Calculated properties

Crystal, Symmetry, System, Method, Remark, Result, lab value
Sn5Se7, C2/m, -, HISS, doubtful, calculated band gap 0.22 eV, -
LaAu5, P4/mmm, -, MS2, -, E_form -0.30 eV atom⁻¹, -
wurtzite boron phosphide, -, -, PET-OMat-S (machine-learned potential), -, average lattice thermal conductivity at 300 K 358.1 W/m-K; κL perpendicular to c at 300 K 377.1 W/m-K; phonon thermal conductivity along the c-axis at 300 K 319.9 W/m-K; orientation-averaged phonon thermal conductivity at 300 K for isotopically pure material 388.9 W/m-K, "BP (F-43m): thermal conductivity 350 W/(m K) (300 K); BP (cubic, F-43m): thermal conductivity 500 W/(m K) (298 K)"
Ti4NiGaC2, P-6m2, -, MS1, -, E_form -0.66 eV atom⁻¹, -
B2 VRu, Pm-3m, "+3% biaxial strain in the (110) plane, other dimensions held", TM, -, electronic density of states near the Fermi level (within about 0.2 eV) 1.804 states/eV per atom; mean Fermi speed 2.694 10⁵ m/s; strain energy Es 43.75 meV atom⁻¹; average of the two in-plane principal stresses (tension taken as positive) 15.39 GPa, -
PbZnSeTe, P3m1, -, PBEsol0+SOC, -, calculated band gap 0.59 eV, -
beta-SeO2, Pmc21, -, PBEsol, doubtful: it includes the strain energy of another functional's geometry, E_form -0.71 eV atom⁻¹, SeO2 (P42/mbc): formation enthalpy -236.1 kJ/mol (298 K)
Sc2SiTe, R-3m, "+2% biaxial strain in the (10-10) plane, other dimensions held", HSE06, -, lowest optical phonon frequency at Γ (imaginary shown as negative) 114.0 cm-1, -